compound & symmetry & functional & remark & calculated bandgap energy [eV] & lab value \\
\hline
Ga5CoSc & P4/mmm, No. 123 & r2SCAN meta-GGA & - & 0.00 & - \\
Cu3NaO2 & Ibam, No. 72 & HSE06 hybrid DFT & - & 2.28 & - \\
Ga2ZnSiP4 & I-42m, No. 121 & HSE06 hybrid DFT & - & 2.16 & - \\
wurtz-stannite SnCdLi2S4 & - & HSE06 hybrid DFT & - & 3.07 & band gap 3.26 eV (powder, diffuse reflectance) \\
Ga3O3N & R-3m & HSE06 hybrid DFT & - & 3.43 & - \\
Cs12Pb11BeBr24Cl12 & P1 & r2SCAN meta-GGA & - & 3.34 & - \\
Al4Fe3Mn2 & P1, No. 1 & r2SCAN meta-GGA & - & 0.00 & - \\
Hf3Sr2S8 & C2/m, No. 12 & HSE06 with spin-orbit coupling & - & 2.61 & - \\
ZnSrO2 & Pnma, No. 62 & G0W0 with spin-orbit coupling & - & 4.47 & ZnSrO2 (Pnma): band gap 3.95 eV (nanostructure, optical absorption edge) \\
Al2SrSe4 & Cccm, No. 66 & HSE06 hybrid DFT & - & 4.04 & - \\
Al4B6O15 & R3, No. 146 & HSE06 hybrid DFT & - & 7.82 & - \\
GeSiS4 & I-4, No. 82 & SCAN & - & 2.69 & - \\
In5CuTe8 & P-42m, No. 111 & HSE06 hybrid DFT & - & 1.08 & In5CuTe8 (alloy, I-42m): band gap 0.94 eV (UV-vis absorption) \\
O3-CrLiO2 & - & HSE06 hybrid DFT & - & 4.99 & - \\
TbTaO4 & C2/c & HSE06 hybrid DFT & 4f levels left out & 5.70 & band gap 4.0 eV (optical transmittance) \\
GdLu3O6 & Ibca & HSE06 hybrid DFT & - & 5.15 & - \\
Ba2GeAs2 & P21/c, No. 14 & HSE06 hybrid DFT & - & 0.92 & - \\
ZnMg5N4 & Pmmn, No. 59 & r²SCANh & - & 2.10 & - \\
TaThC2 & R-3m, No. 166 & r2SCAN meta-GGA & - & 0.00 & - \\
InNaSe2 & I-42d, No. 122 & DD-RSH-CAM with spin-orbit coupling & - & 3.04 & - \\
CdI2-type MgI2 & - & HSE06 hybrid DFT & - & 4.46 & - \\
YSb3Se6 & P21/m, No. 11 & HSE06 hybrid DFT & - & 1.02 & - \\
rock salt MgO & - & PBE0 & - & 7.30 & band gap 8.0 eV (NaCl type) \\
Tl3CO3F & P63/m, No. 176 & r2SCAN meta-GGA & - & 2.94 & - \\